AlRu2Si (Fm-3m, #225), uniaxial strain ε = +0.5% along [110] by HSE06 → calculated band gap 0.0 eV
calcium wolframate (I4_1/a, #88) by optB88-vdW → formation enthalpy -3.0 eV/atom [measured: formation enthalpy = -387 kcal/mol (298 K)]
O8TiW2 (C2/m, #12), same cell size and shape as ZrW2O8 by rVV10 → mean nearest-neighbour (NN) spacing 1.816 Å, average nearest-neighbor distance at the 6-coordinate Ti site 2.000 Å
L12 Pt3In (Pm-3m), +3.6% uniaxial strain along [001] by PBEsol (remark: doubtful) → E_strain 10.95 meV atom⁻¹
Ba3O9SrTa2 (P-3m1, #164), (10-10) plane strained biaxially by +2.4%, remaining dimensions unchanged by HSE06 → mean nearest-neighbour (NN) spacing 2.174 Å, shortest Sr–neighbor distance in the first coordination shell 2.436 Å, longest Sr–neighbour distance in the first coordination sphere 2.468 Å
As3Sn (Pmm2, #25) by r2SCAN+SOC → calculated band gap 0.0 eV
Ge2Ru (I4/mcm, #140) by PBEsol → elastic constant C33 302.9 GPa, elastic constant C44 79.65 GPa, maximum zone-centre vibrational frequency of the computational cell 290.0 1/cm, ħω_p (directional average) 5.915 eV, Drude plasma frequency for light polarized in the basal plane 6.138 eV, c-axis Drude plasma frequency 5.441 eV
ordered Sc0.25Ga0.25Al0.5N (P-42m, #111), uniaxial strain ε = -4.5% along [001] by MACE-MPA-0 (machine-learned potential) → V/N 12 Å³ per atom
ZrAuAl (P63/mmc) by PET-OMAD-S (machine-learned potential) → V/N 18 Å³ per atom
ZrSiC2 (P3m1), +1.2% biaxial strain in the (0001) plane by QSGW → calculated band gap 1.5 eV
hafnium tungstate (P-3m1, #164) by LDA → V/N 15 Å³ per atom
NbO4Tl (P2/c, #13) by HSE06 → formation enthalpy -1.9 eV/atom
CoMg4NiO6 (C2/m, #12) by BEEF-vdW → largest local spin magnetic moment μ_spin 2.558 μ_B
Ag3Au3NbS8Ta (C222, #21) by r2SCAN+D3(BJ) → direction-averaged hole mass m_h (harmonic mean) 0.606 mₑ, maximum zone-centre vibrational frequency of the computational cell 386.1 1/cm, excess enthalpy over a mechanical mixture of P-4m2 Ag6TaNbS8 and P-4m2 Au6TaNbS8 1.88 meV atom⁻¹
Tl2PdHgCl6 (C2/m) by SevenNet-l3i5 (machine-learned potential) → V/N 33 Å³ per atom
V3C2 (R-3c) by PBEsol → elastic constant C33 459.9 GPa, elastic constant C44 167.3 GPa, ν_VRH 0.284, polycrystalline longitudinal elastic wave velocity v_l 8.882 km s⁻¹, polycrystalline shear wave velocity 4.876 km s⁻¹, Debye temperature (elastic) 751.5 K
AgSnZr6 (P-6m2, #187) by PBEsol → DOS within ~0.2 eV of E_F 1.026 states/eV per atom, Hill shear modulus 38.02 GPa, Hill Young's modulus E_H 102.2 GPa, elastic constant C11 161.7 GPa, elastic constant C12 96.10 GPa, elastic constant C13 71.21 GPa
CoSi2WZr (I-4m2, #119) by PBEsol → B_0 192 GPa
wurtzite aluminium antimonide by PET-OMAD-S (machine-learned potential) → V/N 29 Å³ per atom [measured: AlSb (F-43m): volume = 28.86 Å³/atom (diffraction)]
ordered Ba0.5Sr0.5In0.25Ga0.75Al (I4mm, #107) by SG4 → DOS within ~0.4 eV of E_F 0.378 states/eV per atom
AgCuMg2Sb2 (P-4m2, #115) by r²SCAN → DOS within ~0.4 eV of E_F 0.102 states/eV per atom, Hill shear modulus 31.92 GPa, Hill Young's modulus E_H 83.22 GPa, maximum zone-centre vibrational frequency of the computational cell 216.2 1/cm, excess enthalpy over a mechanical mixture of F-43m MgAgSb and F-43m MgCuSb 5.407 meV atom⁻¹, ν_VRH 0.303
TaVSi4 (Cm) by r²SCAN → formation enthalpy 0.0 eV/atom
2H-niobium(IV) selenide, under +4.5% shear between [1-100] and [0001] by LDA → DOS within ~0.2 eV of E_F 0.929 states/eV per atom, E_strain 0.360 meV atom⁻¹, tangential stress 0.076 GPa
Br4I2K2LiSc (I4/m, #87), under biaxial strain of -0.75% in the (110) plane by PET-OMAD-S (machine-learned potential) → V/N 31 Å³ per atom